- WSTe, nanosheet: HSE calculated smallest direct gap 2.193 eV
- hexagonal ReWS4 (P-6m2, No. 187): LDA density of states within about 0.2 eV of the Fermi level 0.584 states/eV per atom
- rhombohedral Tl2ClI (R-3m, No. 166), using the K2ClI cell parameters: GGA-PBEsol calculated smallest direct gap 1.834 eV
- trigonal WTaS2Se2 (P3m1, No. 156): LDA volume 19.0 Å³/atom
- rhombohedral In2Ga2AsBi3 (R3m, No. 160): GGA-PBE density 6.505 g/cm³, mean distance to the nearest neighbour 2.759 Å, lattice constant a 4.587 Å, lattice constant c 45.01 Å, mean distance from the Bi site to its 4 nearest neighbours 2.837 Å
- tetragonal NbAs2 (I4/mmm, No. 139): PBE+D3(BJ) density 8.279 g/cm³, mean distance to the nearest neighbour 2.755 Å, lattice constant a 3.393 Å, lattice constant c 8.458 Å, mean distance from the Nb site to its 8 nearest neighbours 2.765 Å; vs expt.: NbAs2 (monoclinic, C2/m): density 7.41 g/cm³
- orthorhombic Mo2W3 (Fmmm, No. 69), (001) plane strained biaxially by -2%: GGA-PBE density of states within about 0.2 eV of the Fermi level 0.535 states/eV per atom, mean in-plane stress, positive in tension -11.18 GPa
- orthorhombic Zr4NbN5 (Immm, No. 71): r²SCAN density 7.434 g/cm³, mean distance to the nearest neighbour 2.264 Å, lattice constant a 3.218 Å, lattice constant b 4.553 Å, lattice constant c 16.09 Å, mean distance from the Nb site to its 6 nearest neighbours 2.269 Å
- tetragonal AgO (P4_2/mmc, No. 131), (001) plane strained biaxially by +0.75%: r²SCAN lowest optical phonon at the zone centre (negative if imaginary) 116.9 cm⁻¹
- tetragonal SnSiO4 (P-42_1m, No. 113), (001) plane strained biaxially by +0.75%: GGA-PBE calculated smallest direct gap 1.682 eV
- trigonal ScLaO3 (P3m1, No. 156): GGA-PBEsol volume 13.6 Å³/atom; vs expt.: ScLaO3 (Pnma): volume 13.31 Å³/atom (diffraction)
- rhombohedral CdPSe3 (R-3, No. 148), (0001) plane strained biaxially by -1%: r2SCAN+D3(BJ) energy relative to the unstrained cell 1.936 meV/atom, mean in-plane stress, positive in tension -1.162 GPa
- hexagonal AlB5N6 (P-6m2, No. 187), under 2 GPa pressure: PBE+D3(BJ) change in volume -5.186 %
- orthorhombic Sn2Cu3Ag3 (Pmm2, No. 25): MACE-MPA-0 (machine-learned potential) shear modulus (Hill average) 20.84 GPa, Young's modulus (Hill average) 57.40 GPa
- SnGeSi2O8 (Immm): MACE-MPA-0 (machine-learned potential) bulk modulus 233 GPa
- CeRu4P12 (Im-3), at 2 GPa: LDA lattice constant a 7.941 Å, density 6.074 g/cm³, mean distance to the nearest neighbour 2.344 Å, shortest distance from Ru to its first shell of neighbours 2.311 Å, longest distance from Ru to its first shell of neighbours 2.311 Å, change in volume -1.036 %; vs expt.: CeRu4P12 (Im-3) at ambient pressure: a = 8.038 Å (X-ray diffraction)